With MACE-MPA-0 (machine-learned potential), we obtain for Zn_Mg in magnesium difluoride (MgF2) (space group Imma) (on 1 of 8 sublattice sites) a substitution energy E_sub of 3.62 eV.
With DFT-PBEsol, we obtain for the (001) surface of PdSe2 (space group Pa-3) (15.8 Å film) a density of states within about 0.2 eV of the Fermi energy of 0.568 states/eV per atom.
Calculations on NbZrN2 (space group P-6m2) with DFT-PBE yield a density of states within about 0.2 eV of the Fermi energy of 0.378 states/eV per atom and a Fermi-surface average of v_F of 4.324 10⁵ m/s.
Calculations on Mg3SeTe2 (space group Immm) with DFT-PBEsol yield a volume per atom of 23.9 A^3/atom.
Calculations on neutral H_i in scandium orthoaluminate (ScAlO3) (space group R3c) (relative to the pure elements, supercell of 70 atoms) with DFT-PBEsol yield a formation energy E_f of 3.13 eV.
Calculations on neutral V_Sb in InAlPSb (space group Pmm2) (relative to the pure elements, supercell of 32 atoms) with PET-OMAD-S (machine-learned potential) (remark: doubtful: the cell isn't fully relaxed) yield a formation energy E_f of 1.83 eV.
Calculations on neutral Si_Pb (site 1 of 2) in Pb6SiO8 (space group P63mc) (simulation box of 30 atoms) with DFT-PBEsol yield an average outward relaxation of the first-neighbor shell around the defect of -0.202 Å and a maximum host-atom displacement of 0.400 Å.
Calculations on a sheet of WMoSe4 (space group Pmma) (thickness of 2 layers) with PBE+D3(BJ) yield a CBM effective mass of 0.69 m_e.
Calculations on SnSiO4 (space group C2) with DFT-PBE yield a formation enthalpy of -2.02 eV per atom.
With DFT-PBE, we obtain for a neutral O vacancy (next to 3 V) in Al3V3C4O4 (space group Pm) (28-atom cell) an average outward relaxation of the first-neighbor shell around the defect of -0.075 Å and a maximum host-atom displacement of 0.110 Å.
With r2SCAN+rVV10, we obtain for InGa3Se4 (space group Cm) (remark: doubtful: it includes the strain energy of another functional's geometry) a formation enthalpy of -0.65 eV per atom.
With PET-OMat-S+D3(BJ) (machine-learned potential), we obtain for Cd4S2SeTe (space group Cm) (remark: without LO-TO splitting) a highest optical phonon frequency at Γ of 267 1/cm.
Calculations on CsKH2F4 (space group I422) with DFT (LDA) yield a calculated VBM–CBM gap of 6.20 eV.
With DFT-HSE06, we obtain for P_O (next to 1 W) in MoWO6 (space group P4mm) (+1.5% equibiaxial strain parallel to (001), P doping level 16.7%) (remark: doubtful: the moment doesn't fit the electron count, so bands are partly filled on this k-mesh) a calculated E_LUMO − E_HOMO of 0.000 eV, a net spin magnetic moment per cell of 1.222 Bohr magnetons and a maximum site-projected spin moment of 0.534 Bohr magnetons.
Calculations on a sheet of Bi2Sb2SeTe4S with PBE0@PBE (remark: doubtful) yield an E_vac − E_VBM of 6.08 eV.
Calculations on rock-salt zirconium(III) nitride (space group Fm-3m) with DFT-PBE yield a density of states within about 0.2 eV of the Fermi energy of 0.324 states/eV per atom and a Fermi-surface average of v_F of 10.44 10⁵ m/s.
Calculations on neutral V_Ge (next to 3 Ge and 1 Si) in Ge3Si2C (space group P3m1) (relative to the pure elements, supercell of 24 atoms) with DFT (LDA) yield a formation energy E_f of 1.41 eV.
With PBE+D3(BJ), we obtain for titanium(III) oxybromide (TiOBr) (space group Pmmn) a lattice parameter a of 3.352 Å, a lattice parameter b of 4.017 Å, a lattice parameter c of 7.886 Å, a mass per unit volume of 4.497 g cm⁻³, an average nearest-neighbor distance of 2.197 Å and an average layer spacing d_avg of 7.886 Å. Experimentally, TiOBr (Pmmn) has a = 3.487, b = 3.787, c = 8.529 Å (diffraction, on the paper's own axes) and a density of 4.24 g/cm³ (orthorhombic, X-ray diffraction).
With DFT-PBEsol, we obtain for Te_I (site 1 of 3) in Cs2Mg2Br3I3 (space group Pm) (x_Te = 16.7%) (remark: doubtful) a net spin magnetic moment per cell of 0.333 Bohr magnetons and a maximum site-projected spin moment of 0.141 Bohr magnetons.
With AM05, we obtain for a sheet of CdTiBr6 a formation enthalpy of -1.15 eV per atom.
Calculations on Rb2Cs2PCl (space group R-3m) with DFT-r2SCAN yield a calculated widest band gap in the vicinity of the Fermi level of 0.240 eV and a calculated E_LUMO − E_HOMO of 0.240 eV.
Calculations on neutral V_Se in Ga4SeS3 (space group P3m1) (referenced to the elemental phases, 32 atoms per supercell, biaxial ε_∥ = -2.4% in (0001)) with SCAN (remark: doubtful: it includes the strain energy of another functional's geometry) yield a formation energy E_f of 2.22 eV.
With DFT-PBEsol, we obtain for a sheet of germanium(II) iodide (GeI2) an EA of 3.74 eV.
With DFT-r2SCAN, we obtain for the (100) facet of NiFe (space group C2/m) (slab thickness = 16.5 Å) a workfunction of 4.87 eV.